MACE-MPA-0 (machine-learned potential) run on cobalt tin silicide CoSnSi (F-43m) finished: lowest optical phonon frequency at Γ (imaginary shown as negative) = 213.0 1/cm
RS-DDH run on Sn3SSe5 (R3), +1.2% shear strain between [1-100] and [11-20] finished: calculated band gap = 1.4 eV [experiment: unstrained Sn3SSe5 (alloy, P-3m1): optical gap 1.41 eV (300 K, piezoreflectance)]
r²SCAN+D4 run on Ba4SeTe3 (Pmmm), -2.4% biaxial strain in the (001) plane, other dimensions held finished: static dielectric constant κ = 11
PET-OMAD-S (machine-learned potential) run on Ti3MoC2N2 (P4mm) finished: mean atomic volume = 10 A^3/atom
PBEsol run on vanadium ruthenium silicide VRu2Si (P4/mmm) finished: Debye temperature from elastic constants = 538.6 K
PET-OMat-S (machine-learned potential) run on Cd3MgSeTe3 (R3m) finished: lowest optical phonon frequency at Γ (imaginary shown as negative) = 24.23 1/cm
r2SCAN run on magnesium cadmium oxide Mg2CdO3 (P-3m1), +1.6% biaxial strain in the (10-10) plane, other dimensions held finished: mean nearest-neighbor separation = 2.167 Å, shortest center-to-vertex distance in the Cd coordination polyhedron = 2.352 Å, longest center-to-vertex distance in the Cd coordination polyhedron = 2.358 Å
r2SCAN run on scandium gallium nitride ScGaN2 (P2/m), +2.4% biaxial strain in the (100) plane finished: elastic strain energy = 15.72 meV/atom, average in-plane stress (tensile positive) = 9.516 GPa
MACE-MPA-0 (machine-learned potential) run on MgSr2Zn (P4/mmm) finished: K0 = 25 GPa
r2SCAN run on GaAl4PAs4 (Imm2), at 1.5 GPa finished: length of lattice vector a = 3.962 Å, cell length b = 19.80 Å, lattice parameter c = 5.595 Å, ρ = 3.846 g cm⁻³, mean nearest-neighbor separation = 2.408 Å, shortest center-to-vertex distance in the Ga coordination polyhedron = 2.386 Å
PBEsol run on Ag6As2O6SeS (R3) (remark: doubtful) finished: average high-frequency dielectric constant = 8.015, n_avg (long-wavelength limit, mean over directions) = 2.831
PBEsol run on VSi4C5 (P3m1) finished: transverse sound velocity vt of the polycrystalline aggregate = 6.136 km s⁻¹, Debye temperature from elastic constants = 924.6 K
LDA run on TaTe2H (R3m) finished: C33 = 43.15 GPa, C44 = 17.10 GPa, νH = 0.208
EAM (force field) run on CuAuAg4 (C2/m) (remark: doubtful: the cell and its end members may not have kept one structure) finished: mixing enthalpy with respect to Immm AuAg2 and Immm CuAg2 = -6.701 meV/atom
HSE06 run on Mg2CaP2O8 (P-3) finished: calculated band gap = 6.8 eV
HSE06 run on alpha-quartz germanium dioxide (P3_121) finished: calculated minimum vertical band gap = 5.522 eV [experiment: band gap 6.6 eV (hexagonal, quartz type)]
r2SCAN run on intermetallic GdRh2In (I4/mmm) finished: mean atomic volume = 18 A^3/atom
HSEsol run on CrB-type YGe, +0.8% biaxial strain in the (001) plane finished: calculated band gap = 0.0 eV [experiment: unstrained YGe (Cmcm): band gap 0 eV (metallic, no gap)]
vdW-DF2 run on ZnAl2GeN4 (I-42m) finished: heat of formation = -1.0 eV/atom
BEEF-vdW run on zirconium copper palladium arsenide Zr4CuPdAs6 (I-42m) finished: mean atomic volume = 19 A^3/atom
GFN1-xTB (tight binding) run on SnSi6C (Pm), -2.25% biaxial strain in the (100) plane, other dimensions held finished: lowest optical phonon frequency at Γ (imaginary shown as negative) = -39.84 1/cm
PBEsol run on BeSe (beryllium selenide) (P4_2/mnm) finished: mean atomic volume = 18 A^3/atom
AM05 run on Sr2CuInO3S (P4/nmm) finished: hole eff. mass (directional harmonic avg.) = 0.910 m_e
LDA run on Mg2CaPAs (P3m1) finished: mean atomic volume = 21 A^3/atom